First-principles data

SmNiSi₂ (Cmcm, orthorhombic) by DFT (r2SCAN) (remark: 4f moments left out) -> total magnetic moment per atom 0.0 μ_B/atom
copper(I) phosphate (P3̄m1, trigonal) by DFT (r2SCAN) -> formation energy from the elements -1.3 eV atom⁻¹
calcium telluride (P6₃/mmc, hexagonal) by DFT (r2SCAN) -> calculated bandgap 2.4 eV [measured: CaTe (Fm-3m): optical gap = 4.1 eV]
HgGaF₅ (C2/c, monoclinic) by a fit to the RPA's screening (on r²SCAN's bands) -> screening parameter 1.40 Å⁻¹
SnGeSiO₆(110) slab (P4₂nm, tetragonal) by DFT (r2SCAN) -> E_surf 1.1 J/m²
ordered Cd₀.₅Zn₀.₅Te (P4̄m2, tetragonal), Sb(Te) center by the study of a defect (r²SCAN+rVV10, along one configuration coordinate) -> HR factor of the defect 12.4, room-temperature spectral width of the acceptor emission 0.25 eV
RhIrSb (Pnma), (210) surface by DFT (r2SCAN) -> work function 4.7 eV
Ni₈Zn₃Ga₃Sn₁₀ (P2, monoclinic) by DFT (r2SCAN) -> total magnetic moment per atom 0.0 μ_B/atom
PdInSn (F-43m), (331) surface by DFT (r2SCAN) -> E_surf 0.8 J/m²
Ni21B6Sb2 (Fm-3m), (111) surface by DFT (r2SCAN) -> r2SCAN molecular adsorption energy of H₂O -0.60 eV
rock-salt thorium monocarbide by DFT (PBEsol) -> ⟨γ⟩_Wulff 0.98 J/m², area fraction of the dominant facet family in the Wulff shape 100 %, Wulff shape flatness 1, degree of elongation of the equilibrium particle shape 1, 5 nm particle formation energy -0.094 eV atom⁻¹
Na₃Cd₂SbO₆ (C2/m, monoclinic) by DFT (r2SCAN) -> total magnetic moment per atom 0.0 μ_B/atom
NaY₄GaS₄(001) slab (I4/m, tetragonal) by DFT (r2SCAN) (remark: on (001), N next to Y, H to Ga and Y) -> r2SCAN activation energy for dissociation of adsorbed NH₃ 0.82 eV, NH₃ dissociation TS energy (r2SCAN) -0.2 eV, r2SCAN dissociative adsorption energy of NH₃ (adjacent fragments) -1.18 eV
Nb₃Re(111) slab (Fm3̄m, cubic) by DFT (r2SCAN) -> E_surf 2.9 J/m²
Zr₂GaSi₃(101) slab (Pmma, orthorhombic) by DFT (r2SCAN) -> E_surf 1.6 J/m²
MgZn₂Be₃Te₆ (I4̄2d, tetragonal) by r²SCAN+rVV10 -> formation energy from the elements -0.6 eV atom⁻¹
HfAl₈C₇ (R3̄m, rhombohedral) by DFT (r2SCAN) -> formation energy from the elements -0.3 eV atom⁻¹
CoGa₅(BO₃)₆(122) slab (P1̄, triclinic), on: cation by DFT (r2SCAN) -> Ead of H₂O on a metal(loid) cation -1.67 eV, Ead of NH₃ on a metal(loid) cation -2.23 eV, adsorption energy difference (H₂O minus NH₃) at a metal or metalloid cation site 0.56 eV
Y₂MgNi₂ (P4/mbm, tetragonal) by DFT (PBEsol) -> total magnetic moment per atom 0.0 μ_B/atom
Ba₂Bi₂O₅ (Pbam, orthorhombic) by HSEsol -> total magnetic moment per atom 0.0 μ_B/atom
MgBe₄Se₂S₃ (Cmc2₁, orthorhombic) by hybrid DFT (HSE06) -> calculated direct band gap 4.45 eV
germanium monosulfide (Pm, monoclinic) by r²SCAN+rVV10 -> calculated bandgap 0.8 eV [measured: GeS (Pnma): band gap = 1.59 eV (single crystal, room-temperature absorption)]
Cu₁₂Cd₆Sb₂Si₅Te₁₁S₁₂ (P1, triclinic) by r²SCANh -> volume 24 Å3/atom
In₂Nb₄N₃ (R3̄m, rhombohedral) by DFT (r2SCAN) -> density 8.46 g/cm^3, energy relative to competing phases 105 meV atom⁻¹, E_coh 5.82 eV atom⁻¹, total density of states (TDOS) at EF 0.45 per eV per atom